Calculated properties

Formula, Symmetry, System, Method, Computed lowest direct bandgap [eV], experiment
Al1 As6 Ga5, "Cm, no. 8", -, HSE06@PBE, 1.057, -
(100) rutile tin dioxide surface, -, t_film = 11.9 Å, HSE06@PBE, 3.055, "bulk SnO2 (rutile, P42/mnm): band gap 3.8 eV (powder, UV-vis-NIR diffuse reflectance)"
2H beta-gallium selenide, -, -, GLLB-SC, 1.545, "smallest direct gap 1.97 eV (powder, diffuse reflectance)"
(11-20) Cd1 Pb3 S4 surface, "R-3m, no. 166", t_film = 6.1 Å, hybrid DFT (HSE06), 1.005, -